Simulation summary

According to DFT (r2SCAN), H2HfS (Pmmn) has a net magnetic moment of 0.00 μB per atom. According to hybrid DFT (HSE06), OPb (P4/nmm) has a computed band gap of 2.23 eV. Experiment gives OPb (P4/nmm) a band gap of 1.8 eV (tetragonal alpha-OPb (litharge), single crystal, reflectivity). At the hybrid DFT (HSE06) level, Rb2CdO2 (P21/c) shows a computed least direct gap of 1.69 eV. According to r²SCAN+rVV10, F2Mg (P2/m) has a shear modulus of 35 GPa and a Young's modulus of 87 GPa. As measured, F2Mg (P42/mnm) has a shear modulus of 54.5 GPa (polycrystal). As measured, F2Mg (tetragonal, P42/mnm) has a Young's modulus of 117 GPa (ceramic). At the DFT (r2SCAN) level, Al2C3N6 (R-3c) shows a formation energy of -0.53 eV per atom. At the DFT (r2SCAN) level, Bi3O6Y (R3c) shows a density of 7.85 g/cm³, an energy above competing phases of 38 meV/atom and a cohesive energy of 4.71 eV/atom. At the r²SCAN+rVV10 level, AlO4Sb (Pna2_1) shows a volume of 10.0 Å³ per atom. At the DFT (PBEsol) level, MnSi2 (I4/mmm) shows a formation energy of -0.41 eV per atom. At the DFT (r2SCAN) level, In4Pt2Zr5 (Cmmm) shows a shear modulus of 51 GPa and a Young's modulus of 132 GPa. According to r²SCAN+rVV10, CaCsSb (P4/nmm) has a volume of 42.6 Å³ per atom. At the DFT (r2SCAN) level, CdZnSi2P4 (Pc) shows a density of 3.69 g/cm³, an energy above competing phases of 14 meV/atom and a cohesive energy of 3.51 eV/atom. At the DFT (r2SCAN) level, AlCoO3 (R3c) shows a net magnetic moment of 0.00 μB per atom. According to r²SCAN+rVV10, the (0001) surface of Y2OsI2 (R-3m) has a surface energy of 0.12 J/m². At the r²SCAN+rVV10 level, AlO6Y3(110) (Cmc2_1) shows a semilocal ionisation energy of 5.48 eV and a semilocal electron affinity of 0.43 eV. According to DFT (r2SCAN), Cu3Mg2SbO6 (P6322) (no spin) has a volume of 11.8 Å³ per atom. At the DFT (r2SCAN) level, CuGdKO6W (P2_1) shows a net magnetic moment of 0.00 μB per atom. At the r²SCAN+U+rVV10 level, the (102) surface of Gd2CuO4 (I4/mmm) shows a surface energy of 1.40 J/m². According to DFT (r2SCAN), CdIn15O24 (P2/c) (remark: the magnetic order is undecided) has a net magnetic moment of 0.03 μB per atom. At the r²SCAN+rVV10 level, Al2S4V (P-3m1) shows a bulk modulus of 43 GPa. According to DFT (r2SCAN), the (103) surface of ZrGa2 (Imma) (slab: large) has an adsorption energy of H by r2SCAN of -0.44 eV. At the DFT (PBEsol) level, GaNaSi2Te6 (I4/mcm) shows a computed band gap of 0.00 eV. According to DFT (r2SCAN), K3WAsSe3 (Pnma) has a bulk modulus of 16 GPa. At the DFT (r2SCAN) level, OI-O2Ti shows a formation energy of -3.24 eV per atom. In experiments on it, the formation enthalpy is -941.8 kJ/mol, or -3.254 eV/atom (brookite, 298 K). According to r²SCAN+rVV10, CsSe18Sn9 (P-3m1) has a shear modulus of 7 GPa and a Young's modulus of 19 GPa. At the DFT (r2SCAN) level, a neutral N vacancy in CaN2Ti (I-42d) (in the nitrogen-rich limit) shows a formation energy of 4.12 eV. At the DFT (r2SCAN) level, ordered GeTe0.75Se0.25 (P3m1) shows a net magnetic moment of 0.00 μB per atom. According to BEEF-vdW, on RPBE's structures, As2InLa2PrSb(001) (P4/nmm) (slab: large) has an adsorption energy of H by BEEF-vdW of 0.84 eV, an adsorption energy of CO by BEEF-vdW of -0.49 eV and an adsorption energy of H less that of CO by BEEF-vdW of 1.33 eV. At the DFT (r2SCAN) level, Sr5CdIr4O18 (C2) shows a shear modulus of 24 GPa and a Young's modulus of 65 GPa. According to r²SCAN+rVV10, ordered Hf0.5Zr0.5SeS(0001) (P3m1) has a surface energy of 0.16 J/m². According to r²SCANh, Ca3Ag8PtV16O48 (P4) has a volume of 14.1 Å³ per atom. At the DFT (PBEsol) level, Co2YZr (Amm2) shows a shear modulus of 33 GPa and a Young's modulus of 89 GPa. According to DFT (r2SCAN), O3RuSr (P-6m2) has a density of 5.93 g/cm³ and a cohesive energy of 5.26 eV/atom. When O3RuSr (orthorhombic perovskite, Pnma) is measured, the density is 6518 kg/m³.